At the DD-RSH-CAM level, triclinic C52H32N6 in P-1, No. 2 shows a calculated band gap of 3.8 eV. At the r2SCAN+D3(BJ) level, C2P2O6Te2 in C2/c (at 6 GPa) shows a volume of 13 A^3/atom. According to HSE06 hybrid DFT, hexagonal AuPd5Sn3 in P63/mcm, No. 193 has an elastic constant C33 of 212.5 GPa, an elastic constant C44 of 30.55 GPa, a ν_VRH of 0.368, a speed of sound (longitudinal, polycrystalline) of 4.174 km/s, a polycrystalline transverse sound velocity of 1.906 km/s and a Debye characteristic temperature from elastic data of 248.5 K. According to EAM (force field), tetragonal CuMo8 in I4/mmm, No. 139 has a bulk modulus K of 224 GPa. According to DFT-LDA, ZrTiO4 in P21 (+2.25% shear strain between [010] and [001]) has a calculated band gap of 2.5 eV. Experiment gives unstrained ZrTiO4 (alloy, Pbcn) a band gap of 3.65 eV (diffuse reflectance at room temperature). At the SCAN+rVV10 level, tetragonal Fe3Si2W in P4/mmm, No. 123 (at p = 12 GPa) shows a N(E) within ~0.2 eV of EF of 0.347 states/eV per atom. At the HSE06 hybrid DFT level, orthorhombic NbPt2 in Immm, No. 71 shows a N(E) within ~0.2 eV of EF of 0.412 states/eV per atom and a mean Fermi speed of 7.988 10⁵ m/s. At the B3LYP level, ScGaN2 in Cm shows a calculated Eg (direct) of 2.450 eV. At the r2SCAN meta-GGA level, Fe2NiPtGe8 in Immm shows a volume of 18 A^3/atom. According to r2SCAN+rVV10, Ta2WTiSe8 in P-6m2 has a N(E) within ~0.4 eV of EF of 0.429 states/eV per atom. According to AM05, tetragonal CoPdSi in P4/nmm, No. 129 has a N(E) within ~0.2 eV of EF of 0.729 states/eV per atom. At the DFT-LDA level, hexagonal Ag3Ga3Ge2Pt in P-62m, No. 189 (remark: doubtful: it includes the strain energy of another functional's geometry) shows a formation energy of 0.0 eV per atom. At the HSE06 hybrid DFT level, Pd8Sn3 in C2/m (+3% uniaxial strain along [100]) shows a calculated band gap of 0.0 eV. According to PET-MAD-S 1.6 (machine-learned potential), tetragonal O4Sr2Ta in I4/mmm, No. 139 (under uniaxial strain of +3% in the [100] direction, other dimensions fixed) has an E_strain of 10.05 meV/atom and an applied uniaxial stress (σ > 0 for tension) of 7.079 GPa. At the r2SCAN meta-GGA level, tetragonal Pt4Rh5 in I4/mmm, No. 139 shows a formation energy of 0.0 eV per atom. According to rMS-RPBEl, orthorhombic AlMo4Ru3 in Pmmm, No. 47 (fixed Ti4Ru3Al cell) has a N(E) within ~0.2 eV of EF of 1.344 states/eV per atom. At the HSE06+D3 level, monoclinic C10H8As3O6Nb in C2, No. 5 shows a calculated band gap of 2.8 eV. At the DFT (PBEsol) level, cubic RhZn7 in Fm-3m, No. 225 (remark: doubtful) shows a N(E) within ~0.2 eV of EF of 0.321 states/eV per atom. According to r2SCANh, tetragonal LiNa2S4Sb in I-4, No. 82 (fixed Na2LiSbSe4 cell) has a calculated Eg (direct) of 3.172 eV. According to DFT-LDA, cubic CaFeMgO6Sr in F-43m, No. 216 (remark: doubtful: it includes the strain energy of another functional's geometry) has a formation energy of -2.1 eV per atom. At the BEEF-vdW level, orthorhombic Co6IrRu in Pmm2, No. 25 shows a calculated band gap of 0.0 eV. At the revTPSS level, trigonal Hf2S4SnTe2 in P3m1, No. 156 (-2.4% biaxial strain in (0001), no Poisson relaxation) shows a N(E) within ~0.2 eV of EF of 0.290 states/eV per atom. At the DFT-LDA level, orthorhombic AsAu2Cs4P in Amm2, No. 38 (remark: doubtful) shows a me* of 0.44 m₀. At the HSE06 hybrid DFT level, monoclinic Ca2N2Ni in C2/m, No. 12 (under uniaxial strain of +1% in the [010] direction, other dimensions fixed) (remark: doubtful) shows a calculated band gap of 0.7 eV. At the HSE06 hybrid DFT level, tetragonal Cl2F2KV in P4/mmm, No. 123 shows a net spin moment of 0.3 μB/atom. At the r2SCAN meta-GGA level, NiSbO4 in I41md (on the lattice of NiPO4) shows a N(E) within ~0.4 eV of EF of 0.102 states/eV per atom, a spin polarization near the Fermi level of 99.75 % and a maximum spin magnetic moment on a single atom of 0.873 Bohr magnetons. According to CAM-B3LYP, orthorhombic BeMg2S2Te in Cmc21, No. 36 has a calculated band gap of 6.8 eV. According to PBEsol+SOC, TiInF6 in R-3 has a net spin moment of 0.1 μB/atom. At the EAM (force field) level, orthorhombic Co2NiPt2 in Imm2, No. 44 shows a lowest q = 0 optical phonon frequency ν_opt (minus sign if imaginary) of 75.44 cm⁻¹. At the r2SCAN meta-GGA level, rhombohedral AgCo2Sn4 in R-3m, No. 166 shows a bulk modulus K of 96 GPa. At the HSE06 hybrid DFT level, orthorhombic palladium diselenide in Pnnm, No. 58 shows a calculated band gap of 0.0 eV. When PdSe2 (Pbca) is measured, the band gap is 0.4 eV (thermal gap). According to HSE06+D3, tetragonal carbon diselenide in P42/mnm, No. 136 (at p = 3 GPa) (remark: doubtful) has a directional harmonic mean hole mass ⟨1/mh*⟩⁻¹ of 0.541 m₀.